PBE0 gives MgZn₂Cl₆ [C2/m, monoclinic] ((001)-plane biaxial strain: -0.75%) a calculated bandgap of 6.69 eV.

DFT-PBEsol gives Y₂TeS [P6₃/mmc, hexagonal] a calculated bandgap of 0.00 eV.

r²SCAN+rVV10 predicts that Os2B3 [P63/mmc] has a calculated bandgap of 0.00 eV.

N12 gives Cs₂Mg₂KTlTe₄ [Cm, monoclinic] ([100], [010] shear strain component = +4.5%) a calculated bandgap of 1.69 eV.

DFT-HSE06 gives Cd7MgSeTe7 [R3m] a calculated bandgap of 1.36 eV.

DFT-HSE06 gives VPd3 [P63/mmc] (+1.5% biaxial strain in the (0001) plane) a calculated bandgap of 0.00 eV.

vdW-DF-C09 gives Ta₄CrMn₃ [P4/mmm, tetragonal] a calculated bandgap of 0.00 eV.

OFR2 predicts that AuSnBi [P3m1] has a calculated bandgap of 0.00 eV.

DFT-HSE06 predicts that Cu2Sb-type MnAlGe [P4/nmm, tetragonal] ((001)-plane biaxial strain: -0.75%) has a calculated bandgap of 0.00 eV. Experiment gives unstrained MnAlGe (P4/nmm) a band gap of 0 eV (metallic, no gap).

rev-vdW-DF2 gives Hf₄SnS₉Se [P3m1, trigonal] a calculated bandgap of 0.37 eV.

PBE0 predicts that Cd₂Pb₂Se₃Te [P3m1, trigonal] has a calculated bandgap of 1.95 eV.

DFT-PBEsol gives Mn₂Al [I4/mmm, tetragonal] ((110)-plane biaxial strain: +1%) a calculated bandgap of 0.00 eV.

DFT (LDA) predicts that Ca6Mg2N [Fm-3m] has a calculated bandgap of 0.00 eV.

DFT-HSE06 predicts that URuB₄ [Cmmm, orthorhombic] (uniaxially strained by +2% along [001]) has a calculated bandgap of 0.00 eV.

DFT-r2SCAN predicts that BiNbO₄ [P2/c, monoclinic] has a calculated bandgap of 2.56 eV. As measured, BiNbO4 (phase not stated) has a band gap of 3.5 eV.

r²SCAN+rVV10 gives RuCo₂Ni₂Si₁₀ [R3m, rhombohedral] (3 GPa) a calculated bandgap of 0.00 eV.